Simulation summary

Q: What does r²SCAN+rVV10 give for Ag2CdGeS4 (Pc)?
A: The formation energy from the elements is -0.4 eV per atom.

Q: What does HSE06 give for SrCaTiO4 (Pbcm)?
A: The theoretical minimum vertical gap between the valence and conduction bands is 3.59 eV and the theoretical band gap with SOC is 3.59 eV.

Q: What does r²SCAN+rVV10 give for Zn4In3GaAs4Te4 (Cm)?
A: The calculated density is 5.64 g/cc, the energy above the convex hull of competing phases is 17 meV atom⁻¹ and the atomisation energy per atom is 2.94 eV per atom.

Q: What does r2SCAN give for GaAl12 (R-3m)?
A: The G is 34 GPa and the Young's modulus E is 89 GPa.

Task: estimate the r2SCAN result for ZnTi5Nb6O26 (P2/m).
Answer: magnetization M 0.0 μ_B/atom

Q: What does r²SCAN+rVV10 give for Ta8Se7S7 (R3)?
A: The G is 56 GPa and the Young's modulus E is 136 GPa.

Q: What does r2SCAN give for tetragonal cesium azide (I4/mcm)?
A: The magnetization M is 0.0 μ_B/atom.

Q: What does r2SCAN give for Cu4S3 (P63/m)?
A: The formation energy from the elements is -0.2 eV per atom.

Task: estimate the r2SCAN result for TeO2 (P21/c).
Answer: average volume per atom 16 Å³/atom
In experiments on TeO2 (P41212), the volume is 14.70 Å³/atom (diffraction).

Task: estimate the r²SCAN+rVV10 result for Ca4Y2WO8F4 (P-1).
Answer: magnetization M 0.0 μ_B/atom

Task: estimate the r2SCAN result for an IrPd12Pt12Cu7(111) slab (Pm-3m) (slab: large).
Answer: r2SCAN-calculated adsorption energy E_ads for H2O -0.75 eV, r2SCAN-calculated adsorption energy E_ads for NH3 -1.61 eV and r2SCAN adsorption energy difference (H2O minus NH3) 0.86 eV

Q: What does r²SCAN+rVV10 give for SrLaMnAlO6 (F-43m)?
A: The calculated density is 6.21 g/cc, the energy above the convex hull of competing phases is 0 meV atom⁻¹ and the atomisation energy per atom is 6.25 eV per atom.

Q: What does r²SCAN+rVV10 give for LiSi2As3 (Cc)?
A: The formation energy from the elements is -0.3 eV per atom.

Task: estimate the r2SCAN result for Yb2Si5N8 (Cc).
Answer: G 94 GPa and Young's modulus E 240 GPa

Task: estimate the r2SCAN result for NaBC (Cmce).
Answer: average volume per atom 10 Å³/atom

Q: What does r²SCAN+D4 give for Bi2MoO6 (C2)?
A: The magnetization M is 0.0 μ_B/atom.

Task: estimate the r²SCAN+rVV10 result for Ca5LaNi9 (P31m).
Answer: calculated density 4.34 g/cc, energy above the convex hull of competing phases 57 meV atom⁻¹, atomisation energy per atom 4.05 eV per atom and total DOS at the Fermi energy 0.75 per eV per atom

Task: estimate the HSE06 result for tetragonal lanthanum oxyfluoride (P4/nmm).
Answer: theoretical minimum vertical gap between the valence and conduction bands 6.45 eV

Q: What does r2SCAN give for Pt3Hg2Bi2 (Cmcm)?
A: The calculated density is 13.84 g/cc, the energy above the convex hull of competing phases is 170 meV atom⁻¹, the atomisation energy per atom is 3.26 eV per atom and the total DOS at the Fermi energy is 0.46 per eV per atom.

Q: What does r2SCAN give for a ZnSc4Hf(AsO4)6(100) slab (Imm2)?
A: The ionization energy is 7.8 eV.

Task: estimate the r²SCAN+rVV10 result for Cs12Ag5BiCuV5Te20Se4 (F222).
Answer: B0 16 GPa

Q: What does HSE06 give for Si9C9F (P3m1)?
A: The theoretical VBM–CBM gap is 1.8 eV.

Task: estimate the r2SCAN result for BaIn4O7 (Cmcm).
Answer: calculated density 6.96 g/cc, energy above the convex hull of competing phases 94 meV atom⁻¹ and atomisation energy per atom 4.57 eV per atom

Task: estimate the r2SCAN result for Ga4Sb2O9 (Pbam).
Answer: calculated density 5.77 g/cc, energy above the convex hull of competing phases -2 meV atom⁻¹ and atomisation energy per atom 4.66 eV per atom